Computed values

At the GGA-PBEsol level, LiBeAs (P63mc) shows a volume of 13 A^3/atom. Experiment gives LiBeAs (P4/nmm) a volume of 14.57 Å³/atom (diffraction). According to r²SCAN, aluminum monotelluride (#225) (under uniaxial strain of +0.75% in the [001] direction) has a volume of 25 A^3/atom. According to r2SCAN+D3(BJ)-ATM, NaPtPS2O2 (#46) has a volume of 22 A^3/atom. At the r²SCAN level, CdZnS2 (R3m) shows a volume of 22 A^3/atom. At the vdW-DF3-opt2 level, Pd2AgGa (#123) shows a volume of 15 A^3/atom. According to r²SCAN, In4SbPBi2 (#82) (under biaxial strain of +3% in the (001) plane) has a volume of 35 A^3/atom. According to MEAM (force field), Pt (Fm-3m) (+1.5% biaxial strain in the (111) plane) has a volume of 15 A^3/atom. Experiment gives unstrained Pt (Fm-3m) a volume of 15.09 Å³/atom (diffraction). According to r²SCAN, AlBN2 (#115) (external pressure of 4 GPa) has a volume of 8 A^3/atom. According to GGA-PBEsol, SrMnIrP2 (#119) has a volume of 17 A^3/atom. At the r2SCAN+rVV10 level, Mg4SSe3 (Amm2) shows a volume of 25 A^3/atom. At the WC level, Na2InGaSe4 (#82) (external pressure of 0.5 GPa) (remark: doubtful: it relaxed to a cell whose proportions differ from the given one's by over 8%) shows a volume of 27 A^3/atom. According to r²SCAN, M-type LuTaO4 (C2/c) (-0.8% biaxial strain in the (001) plane) has a volume of 12 A^3/atom. When unstrained LuTaO4 (P2/c) is measured, the volume is 11.92 Å³/atom (diffraction). According to PET-OMat-S (machine-learned potential), Hg8SeTe7 (P3m1) has a volume of 36 A^3/atom. According to GGA-PBEsol, Sr4BiTeSBr (I-4m2) has a volume of 34 A^3/atom. According to GGA-PBEsol, AgZn2AlSe4 (#121) has a volume of 23 A^3/atom. At the GGA-PBEsol level, dinickel germanide (#194) (under biaxial strain of +2% in the (0001) plane) shows a volume of 12 A^3/atom.